| Formula | Space group | System | Method | Remark | Calculated VBM–CBM gap [eV] | experimental value |
|---|---|---|---|---|---|---|
| cubic calcium hexaboride (CaB$_{6}$) | #221 | - | GGA-PBE | - | 0.00 | band gap = 1.0 eV (at X point, approximate, ARPES) |
| K2Au2SnS4 | P-1 | - | HSE06, corrected for spin-orbit coupling | it relaxed far from the starting structure | 3.05 | band gap = 2.75 eV (triclinic) |
| marcasite-type ruthenium diantimonide | #58 | r2SCAN-optimized structure | DD-RSH-CAM | without spin–orbit coupling, which may invert its bands | 0.34 | band gap = 0.3 eV (powder, 300 K, thermal activation of conductivity) |
| hexagonal strontium hexaferrite (SrFe$_{12}$O$_{19}$) | #194 | - | r²SCAN0 | - | 4.10 | smallest direct gap = 1.7 eV |
| monoclinic sodium antimony disulfide | - | r2SCAN-optimized structure | LC-ωPBE | - | 5.85 | optical gap = 1.73 eV (at room temperature, by diffuse reflectance, on a powder) |
| alunite (KAl$_{3}$S$_{2}$O$_{14}$H$_{6}$) | - | - | LDA | - | 5.82 | - |
| monoclinic tantalum tetrachloride (TaCl$_{4}$) | #12 | - | B3LYP | - | 2.73 | - |
| orthorhombic InYBa$_{2}$Se$_{5}$ | #36 | r2SCAN+rVV10 optimized structure | an optimally tuned hybrid with spin-orbit coupling | - | 2.52 | band gap = 2.31 eV (powder, diffuse reflectance) |
| orthorhombic barium nickel fluoride (BaNiF$_{4}$) | #36 | - | HSE06+D3 | - | 6.22 | - |
| α-gallium fluoride | - | r2SCAN-optimized structure | HSE06 with spin-orbit coupling | - | 7.75 | band gap = 9.8 eV |
| CsCl-type TlBr | Pm-3m | on the r2SCAN+rVV10 structure | DD-RSH-CAM with spin-orbit coupling | - | 2.23 | band gap = 2.68 eV (cubic, 298 K) |
| orthorhombic W$_{2}$BiErO$_{9}$ | #62 | - | r²SCANh | 4f levels left out | 4.09 | - |